First-principles data

[DFT (PBE)] tetragonal Ca₂CoPd₂Sb₄ in I4/mmm, No. 139: largest spin moment on one atom = 0.760 μB
[PBE+U] monoclinic LuCr₃Fe₄O₁₂ in C2/m, No. 12: largest spin moment on one atom = 4.260 μB
[DFT (PBE)] tetragonal Pb₃SnRu₂O₉ in P4/mmm, No. 123, +1% isotropic strain within the (110) plane: largest spin moment on one atom = 1.279 μB
[DFT (r2SCAN)] orthorhombic MnI₂O₇ in Cmcm, No. 63: largest spin moment on one atom = 2.870 μB
[rev-vdW-DF2+U] cubic potassium trifluoromanganate, alternating spin-up and spin-down (001) planes: largest spin moment on one atom = 4.672 μB; vs expt.: KMnF3 (perovskite, Pm-3m): ordered moment 5 μB (for Mn)
[HSEsol] A-type gadolinium sesquioxide: largest spin moment on one atom = 6.851 μB
[hybrid DFT (HSE06)] Mg4VN4 in P-43m, +2.4% biaxial strain in the (110) plane: largest spin moment on one atom = 1.041 μB
[hybrid DFT (HSE06)] MnTe in Fm-3m, spins alternating (111) planes: largest spin moment on one atom = 4.367 μB; vs expt.: MnTe (P63/mmc): ordered moment 4.35 μB (single crystal, for Mn, single-crystal neutron diffraction at 90 K)